{"formula": "sulvanite Cu3NbTe4", "xc": "HSE06", "theoretical band-gap energy [eV]": 1.5}
{"formula": "orthorhombic inverse perovskite Ca3SiO", "sg": "Pnma, orthorhombic", "xc": "HSE06", "theoretical band-gap energy [eV]": 0.6, "expt.": "band gap = 0.87 eV (powder, diffuse reflectance)"}
{"formula": "Ba2AuInO4", "sg": "P4/mmm, tetragonal", "xc": "G0W0 with spin-orbit coupling", "theoretical band-gap energy [eV]": 3.3}
{"formula": "Cu2AlSe3", "sg": "Cc", "xc": "r2SCAN", "theoretical band-gap energy [eV]": 0.0}
{"formula": "Mg3(BO3)2", "sg": "Pnnm", "xc": "r2SCAN", "theoretical band-gap energy [eV]": 6.2}
{"formula": "Si(SO4)2", "sg": "C2/c, monoclinic", "xc": "DD-RSH-CAM", "theoretical band-gap energy [eV]": 11.2}
{"formula": "Ca3Si2O7", "sg": "P21/c", "xc": "HSE06", "theoretical band-gap energy [eV]": 6.2}
{"formula": "CuHgInTe3", "sg": "Cc, monoclinic", "xc": "HSE06+D3", "theoretical band-gap energy [eV]": 0.7}
{"formula": "NaInTe2", "sg": "I4/mcm, tetragonal", "xc": "HSE06", "theoretical band-gap energy [eV]": 1.4}
{"formula": "BaHgS2", "sg": "Pmc2_1, orthorhombic", "xc": "r2SCANh", "theoretical band-gap energy [eV]": 2.0}
{"formula": "Zn4Al2O7", "sg": "P63/mmc", "xc": "HSE06", "theoretical band-gap energy [eV]": 3.3}
{"formula": "YIn(BO3)2", "sg": "R-3, rhombohedral", "xc": "HSE06", "theoretical band-gap energy [eV]": 5.8}
{"formula": "AgIn3Sb2Te2", "sg": "P-4m2, tetragonal", "xc": "r2SCANh", "theoretical band-gap energy [eV]": 0.5}
{"formula": "Rh2O3", "sg": "R-3c", "xc": "HSE06", "theoretical band-gap energy [eV]": 2.5, "expt.": "band gap = 1.4 eV (I)"}
{"formula": "Rb2WO4", "sg": "C2/m, monoclinic", "xc": "HSE06", "theoretical band-gap energy [eV]": 6.2}
{"formula": "In2AlAsSe3", "sg": "P1, triclinic", "xc": "HSE06", "theoretical band-gap energy [eV]": 1.6}
{"formula": "Gd2Ti2O5S2", "sg": "I4/mmm", "xc": "HSE06", "theoretical band-gap energy [eV]": 2.0, "expt.": "optical gap = 2.1 eV"}
{"formula": "FeGa2Al6", "sg": "P-62m, hexagonal", "xc": "r2SCAN", "theoretical band-gap energy [eV]": 0.0}
{"formula": "CuZn2GaS4", "sg": "I-42m, tetragonal", "xc": "HSE06", "theoretical band-gap energy [eV]": 2.6}
{"formula": "BaCuSiTe3", "sg": "Pc", "xc": "HSE06", "theoretical band-gap energy [eV]": 2.4, "expt.": "BaCuSiTe3 (monoclinic): band gap = 1.65 eV"}
{"formula": "HgAu2SnTeS3", "sg": "Cm, monoclinic", "xc": "HSE06", "theoretical band-gap energy [eV]": 0.3}
{"formula": "Gd2AsO5", "sg": "P4/n", "xc": "r2SCAN", "theoretical band-gap energy [eV]": 3.1}
{"formula": "GeSiO4", "sg": "P3_121, trigonal", "xc": "an optimally tuned hybrid with spin-orbit coupling", "theoretical band-gap energy [eV]": 8.5}
{"formula": "Sc3MoN4", "sg": "P-1, triclinic", "xc": "HSE06", "theoretical band-gap energy [eV]": 0.3}
{"formula": "Mg2CdZn2Te5", "sg": "I-4m2, tetragonal", "xc": "HSE06", "theoretical band-gap energy [eV]": 2.3}
{"formula": "CuCrTe2", "sg": "R3m, rhombohedral", "xc": "HSE06", "theoretical band-gap energy [eV]": 0.0}
{"formula": "antifluorite Mg2C", "xc": "DD-r2SCANH", "theoretical band-gap energy [eV]": 1.7}
{"formula": "CaGa2S4", "sg": "Cccm, orthorhombic", "xc": "DD-r2SCANH with spin-orbit coupling", "theoretical band-gap energy [eV]": 4.4, "expt.": "CaGa2S4 (orthorhombic, Fddd): band gap = 4.2 eV"}
{"formula": "K2Sb4O11", "sg": "C2/m, monoclinic", "xc": "HSE06", "theoretical band-gap energy [eV]": 4.0}
{"formula": "CaY2O4", "sg": "Pnma, orthorhombic", "xc": "PBE0", "theoretical band-gap energy [eV]": 6.1}
{"formula": "BiCrO4", "sg": "I4_1/amd, tetragonal", "xc": "HSE06", "theoretical band-gap energy [eV]": 1.4}
{"formula": "YSc2Te4", "sg": "C2/m, monoclinic", "xc": "r2SCAN+rVV10", "theoretical band-gap energy [eV]": 0.0}